Sn2TiSiO8 (P3m1) by MACE-MPA-0 (machine-learned potential) → mean atomic volume 25.0 Å3/atom
Nb2LiNaO6 (R3) by r²SCAN → mean atomic volume 12.0 Å3/atom
W3S5Se (Cm) by PET-MAD-S 1.6+D3(BJ) (machine-learned potential) → mean atomic volume 18.3 Å3/atom
Si3Ge5 (P-43m) by r²SCAN → mean atomic volume 21.8 Å3/atom
RuO2 (P4_2/mnm) by GGA-PBE → mean atomic volume 10.7 Å3/atom [observed: volume = 10.46 Å³/atom (diffraction)]
3R-CaSi2 (R-3m) by SevenNet-0 (machine-learned potential) → mean atomic volume 22.6 Å3/atom [observed: CaSi2 (P-3m1): volume = 22.25 Å³/atom (diffraction)]
Sn3Ni3Ti2Hf (Imm2) by GGA-PBEsol → mean atomic volume 17.5 Å3/atom
MoSi2-type FeAl2 (I4/mmm) by DFT-LDA → mean atomic volume 12.0 Å3/atom
Si4Sn3Ge (P-43m) by GGA-PBEsol → mean atomic volume 25.5 Å3/atom
Sn2ScSbSe5 (P3m1) by rVV10 → mean atomic volume 27.3 Å3/atom
Zr2SO3 (Pmn2_1) by GGA-PBEsol → mean atomic volume 11.8 Å3/atom
Ta2HfC3 (P-3m1) by GGA-PBEsol → mean atomic volume 11.3 Å3/atom
Re3S4Cl (P-1) by PET-MAD-S 1.6+D3(BJ) (machine-learned potential) → mean atomic volume 20.3 Å3/atom
Sn3GeC4 (Pm) by GGA-PBE → mean atomic volume 15.9 Å3/atom
ZrTiSi2 (P21/m) by PET-OMAD-S (machine-learned potential) → mean atomic volume 16.0 Å3/atom
CuNi3Co2 (Cm) by GGA-PBE → mean atomic volume 11.1 Å3/atom